DFT results

With r2SCAN+rVV10 with HSE06 band edges, we obtain for Pr on Th's site in K2ThSeS2 (C2/m) an emission width at 300 K (electron capture at charge 0) of 0.51 eV. With DFT (r2SCAN), we obtain for a (001)-oriented surface of MoPt2-type VPt$_2$ (top layer Pt, then V) a work function of 5.10 eV. With r2SCAN with HSE06 band edges, we obtain for a chlorine antisite on the oxygen site (ClO) in DyMoO$_4$Cl (C2/m) (crystallographic position 8j, x/a = 0.2, y/b = 0.31, z/c = 0.15) a unpaired electrons (charge +1) of 0.00 and a unpaired electrons (charge 0) of 1. With r2SCAN+rVV10, we obtain for a (110)-oriented surface of B1 sodium bromide (top layer a half layer of NaBr, then NaBr, from the bulk band edges) an electron affinity of 1.62 eV. In experiments on NaBr (Fm-3m), the electron affinity is 0.4 eV (experimental parameter quoted from the review by Poole et al.). Calculations on a Li_{Hg} center in As1 Ge2 Hg2 P3 (C2, monoclinic) with hybrid DFT (HSE06) yield a transition level above valence band (0/-1) of 0.00 eV and a transition level below conduction band (0/-1) of 0.49 eV. With DFT (r2SCAN), we obtain for the (11-20) surface of BaAg2MgV2O8 (P-3) (ending in half a plane of O over half a plane of O and O) a filled surface states above valence top of 0.22 eV, an empty surface states below conduction bottom of 0.11 eV and a tensile surface stress averaged over directions of -0.2 N/m. With r2SCAN with HSE06 band edges, we obtain for a silver self-interstitial ($\mathrm{Ag_{i}}$) in chalcopyrite silver indium sulfide (at the chemical potential limit most favorable to the defect) a formation energy with Fermi level at valence band top (charge +1) of -0.11 eV and a formation energy with Fermi level at valence band top (charge 0) of 1.33 eV. Calculations on the boron-phosphorus pair (BSi–PSi) in β-silicon nitride (P6$_3$/m) with hybrid DFT (HSE06) (remark: some electrons of B_Si–P_Si(-4) may be the host's own; B_Si–P_Si(-4) may not be converged; shallow levels aren't counted) yield a lowest stable charge of -4 e.